Q: What does PBEsol give for ordered Mg0.5Cd0.5In2O4 (F-43m, #216)?
A: The isotropic shear modulus μ (Hill approximation) is 51.06 GPa, the Young's modulus E in the Hill approximation is 136.7 GPa, the elastic modulus C11 is 189.0 GPa, the elastic modulus C12 is 116.7 GPa and the elastic modulus C44 is 64.40 GPa.

Q: What does PET-OMat-S (machine-learned potential) give for CaNi2GaSi (I4mm, #107)?
A: The isotropic shear modulus μ (Hill approximation) is 29.65 GPa, the Young's modulus E in the Hill approximation is 79.88 GPa, the elastic modulus C11 is 134.4 GPa, the elastic modulus C12 is 36.77 GPa, the elastic modulus C13 is 82.64 GPa and the elastic modulus C33 is 123.5 GPa.

Task: estimate the PBEsol result for CoF2 (P42/mnm, #136).
Answer: isotropic shear modulus μ (Hill approximation) 36.50 GPa, Young's modulus E in the Hill approximation 99.30 GPa, elastic modulus C11 133.3 GPa, elastic modulus C12 107.7 GPa, elastic modulus C13 99.40 GPa and elastic modulus C33 201.2 GPa
Experimentally, it has a shear modulus of 39.2 GPa (single crystal, Voigt-Reuss-Hill average of measured single-crystal constants).

Task: estimate the r2SCAN result for CuAu-ordered InGaSb2 (P-4m2) (remark: doubtful).
Answer: isotropic shear modulus μ (Hill approximation) 25.19 GPa, Young's modulus E in the Hill approximation 63.58 GPa, elastic modulus C11 81.33 GPa, elastic modulus C12 20.52 GPa, elastic modulus C13 31.68 GPa and elastic modulus C33 69.83 GPa

Task: estimate the PET-OMAD-S (machine-learned potential) result for PtHgSeTe (P4/mmm, #123).
Answer: isotropic shear modulus μ (Hill approximation) 25.32 GPa, Young's modulus E in the Hill approximation 70.17 GPa, elastic modulus C11 133.6 GPa, elastic modulus C12 115.1 GPa, elastic modulus C13 55.15 GPa and elastic modulus C33 202.0 GPa

Q: What does GFN1-xTB (tight binding) give for PbSi2N4 (I-42d, #122)?
A: The isotropic shear modulus μ (Hill approximation) is 64.65 GPa, the Young's modulus E in the Hill approximation is 167.3 GPa, the elastic modulus C11 is 201.1 GPa, the elastic modulus C12 is 101.1 GPa and the elastic modulus C13 is 104.2 GPa.

Task: estimate the CHGNet 0.3.0 (machine-learned potential) result for ordered Cd0.75Zn0.25Se (P-43m, #215).
Answer: isotropic shear modulus μ (Hill approximation) 5.08 GPa, Young's modulus E in the Hill approximation 14.72 GPa, elastic modulus C11 54.14 GPa, elastic modulus C12 44.10 GPa, elastic modulus C44 5.13 GPa and Poisson's ratio (Voigt–Reuss–Hill average) 0.448

Task: estimate the MACE-MPA-0 (machine-learned potential) result for B2 AgMg (Pm-3m) (on the lattice of AgCd).
Answer: isotropic shear modulus μ (Hill approximation) 19.78 GPa, Young's modulus E in the Hill approximation 52.15 GPa, elastic modulus C11 58.15 GPa, elastic modulus C12 42.70 GPa and elastic modulus C44 36.37 GPa
As measured, unstrained AgMg (Pm-3m) has a C11 of 83.8 GPa (single crystal, 300 K, ultrasonic pulse-echo), a C12 of 56.35 GPa (single crystal, 300 K, ultrasonic pulse-echo) and a C44 of 47.55 GPa (single crystal, 300 K, ultrasonic pulse-echo).

Q: What does SevenNet-0 (machine-learned potential) give for Th2BiPTe2 (P-4m2, #115)?
A: The isotropic shear modulus μ (Hill approximation) is 21.41 GPa, the Young's modulus E in the Hill approximation is 58.36 GPa, the elastic modulus C11 is 91.28 GPa, the elastic modulus C12 is 64.07 GPa, the elastic modulus C13 is 55.37 GPa and the elastic modulus C33 is 105.9 GPa.

Task: estimate the PET-OMat-S (machine-learned potential) result for CoPtAl2 (P4/mmm, #123).
Answer: isotropic shear modulus μ (Hill approximation) 45.27 GPa, Young's modulus E in the Hill approximation 125.0 GPa, elastic modulus C11 185.1 GPa, elastic modulus C12 169.0 GPa, elastic modulus C13 163.5 GPa and elastic modulus C33 212.1 GPa

Q: What does Stillinger-Weber (force field) give for Cd2HgS2Se (P3m1, #156)?
A: The isotropic shear modulus μ (Hill approximation) is 32.11 GPa, the Young's modulus E in the Hill approximation is 81.45 GPa, the elastic modulus C11 is 104.0 GPa, the elastic modulus C12 is 36.20 GPa, the elastic modulus C13 is 34.41 GPa and the elastic modulus C33 is 109.7 GPa.

Q: What does MACE-MPA-0 (machine-learned potential) give for InGa2BSb4 (P3m1)?
A: The isotropic shear modulus μ (Hill approximation) is 22.83 GPa, the Young's modulus E in the Hill approximation is 59.72 GPa, the elastic modulus C11 is 78.66 GPa, the elastic modulus C12 is 36.46 GPa, the elastic modulus C13 is 32.58 GPa and the elastic modulus C33 is 109.4 GPa.